Calculated properties

When the yttrium gallium germanide YGa3Ge [C2/m, no. 12] is calculated with r²SCAN, the formation energy is -0.44 eV per atom.
When the barium calcium gold arsenide BaCaAuAs2 [C2/m, no. 12] (spin-paired calculation) is calculated with r²SCAN, the formation energy is -1.05 eV per atom.
We ran HSE on WMoO6 [I212121] and found that its formation energy is -1.97 eV per atom.
We ran r²SCAN on the Ti-Mn compound TiMn2 [Fd-3m, no. 227] (spin-paired calculation) and found that its formation energy is 0.04 eV per atom. Measurements on TiMn2 (P63/mmc) find a formation enthalpy of -86.75 kJ/mol (298 K, drop calorimetry).
We ran r2SCAN+rVV10 on ZrN2O5 [P-1, no. 2] and found that its formation energy is -1.49 eV per atom.
We ran r²SCAN on the vanadium chromium germanide VCrGe2 [Cm, no. 8] and found that its formation energy is -0.11 eV per atom.
We ran r²SCAN on the strontium yttrium selenide SrY2Se4 [C2/m, no. 12] and found that its formation energy is -2.26 eV per atom.
We ran r²SCAN on Sr4O3 [P4mm] and found that its formation energy is -2.52 eV per atom.
We ran r²SCAN on RuO2 [Pa-3] and found that its formation energy is -1.12 eV per atom. Measurements on RuO2 (P42/mnm) find a formation enthalpy of -305.1 kJ/mol (298 K, Kubaschewski thermochemical tables).
We ran r2SCAN+rVV10 on Au2ZrOSe4 [P63/mmc, no. 194] and found that its formation energy is -0.78 eV per atom.
We ran r2SCAN+rVV10 on the lanthanum bismuth oxide LaBi3O6 [P-1, no. 2] and found that its formation energy is -1.95 eV per atom.
We ran r2SCAN+rVV10 on NiAs-type FeS and found that its formation energy is -0.34 eV per atom. Measurements on FeS (P63/mmc) find a formation enthalpy of -22.72 kcal/mol (NiAs type, 298 K).
We ran r2SCAN+rVV10 on the gallium aluminum molybdenum telluride GaAl2MoTe6 [C2, no. 5] and found that its formation energy is -0.36 eV per atom.
We ran r²SCAN on YSi5 [P2/m] and found that its formation energy is -0.28 eV per atom.
We ran r²SCAN on the barium lanthanum antimonide Ba3La2Sb4 [P-1, no. 2] and found that its formation energy is -1.40 eV per atom.
We ran r²SCAN on the barium cobalt sulfide Ba4CoS5 [P4/nmm, no. 129] and found that its formation energy is -2.02 eV per atom.
We ran r²SCAN on the barium ruthenium oxide Ba3RuO5 [P4/mmm, no. 123] and found that its formation energy is -2.40 eV per atom.
When Mn3Al2SiO10(OH)2 [Pm, no. 6] is calculated with r2SCAN+rVV10, the formation energy is -2.36 eV per atom.
When the vanadium oxide V3O5 [P21/c, no. 14] is calculated with r2SCAN+U, the formation energy is -2.51 eV per atom. As measured, V3O5 (P2/c) has a formation enthalpy of -1946 kJ/mol (298 K).
When the zirconium silver silicide Zr2AgSi [Cmcm, no. 63] is calculated with r²SCAN, the formation energy is -0.49 eV per atom.
We ran r2SCAN+rVV10 on AlSnAsO4 [Pmc21] and found that its formation energy is -2.06 eV per atom.
We ran r2SCAN+rVV10 on Cu2TiO3(SeO3) [P-1] and found that its formation energy is -1.54 eV per atom.
When the manganese silicide MnSi2 [I4/mmm, no. 139] is calculated with r²SCAN, the formation energy is -0.20 eV per atom.
We ran r2SCAN+U on the titanium ruthenium osmium oxide TiRuOsO6 [P42nm, no. 102] and found that its formation energy is -1.89 eV per atom.